First-principles data

Task: estimate the WC result for monoclinic PbZnSe2 in Cm.
Answer: theoretical band gap Eg 0.85 eV

Task: estimate the PBEsol+D3(BJ) result for rhombohedral CaAl2S4 in R-3m.
Answer: hole effective mass (harmonic mean over directions) 0.748 mₑ

Q: What does WC give for tetragonal AgCu2SbSe4 in I-42m?
A: The electronic density of states near the Fermi level (within about 0.2 eV) is 0.168 states/eV per atom.

Q: What does DFT (PBEsol) give for tetragonal BaLa2Ga3 in P4/mmm?
A: The electronic density of states near the Fermi level (within about 0.2 eV) is 0.781 states/eV per atom, the Hill shear modulus is 24.45 GPa, the VRH Young's modulus is 62.12 GPa, the elastic stiffness coefficient c11 is 63.74 GPa, the elastic stiffness coefficient c12 is 33.25 GPa and the elastic stiffness coefficient c13 is 36.43 GPa.

Q: What does PBEsol+D3 give for SrAuZn2Ga in I4mm?
A: The electronic density of states near the Fermi level (within about 0.2 eV) is 0.493 states/eV per atom.

Q: What does DFT (PBEsol) give for trigonal Sn5PbTe6 in P-31m?
A: The longitudinal wave speed cL in a polycrystal is 3.155 km s⁻¹, the S-wave velocity of the polycrystalline material is 1.679 km s⁻¹ and the elastic Debye temperature θD is 176.0 K.

Q: What does OFR2 give for tetragonal RuNiCuAl2 in I4mm (under uniaxial strain of +1.2% in the [110] direction)?
A: The electronic density of states near the Fermi level (within about 0.2 eV) is 0.448 states/eV per atom.

Q: What does DFT (PBEsol) give for ZrSi2 in Cmcm (-1% biaxial strain in the (001) plane)?
A: The average volume per atom is 16.1 Å^3/atom.
Experiment gives unstrained ZrSi2 (Cmcm) a volume of 16.71 Å³/atom (diffraction).

Task: estimate the PET-OMat-S (machine-learned potential) result for tetragonal NbAu4 in I4/m (uniaxially strained by -2.4% along [001], zero transverse strain) (remark: without LO-TO splitting).
Answer: highest-frequency Γ mode without LO–TO splitting 162 1/cm

Q: What does r²SCAN+rVV10 give for BiAsSeTe2 in R-3m (on the lattice of BiSbSeTe2)?
A: The ⟨dNN⟩ is 2.955 Å and the average As-site bond length (6 nearest neighbors) is 2.905 Å.

Task: estimate the HSE06 hybrid DFT result for rhombohedral In2Al3P4Sb in R3m (+1% (11-20) biaxial strain).
Answer: lowest ω_opt(Γ) (< 0 if imaginary) 44.57 1/cm

Q: What does DFT (PBEsol) give for tetragonal Mg2PtPd in I4/mmm?
A: The lowest ω_opt(Γ) (< 0 if imaginary) is 110.6 1/cm, the phonon resistivity ρph perpendicular to c at T = 300 K is 3.435 μΩ-cm, the 300 K lattice-scattering resistivity along c is 2.274 μΩ-cm, the λe-ph is 0.122 and the mean free path of electrons at 300 K is 45.77 nm.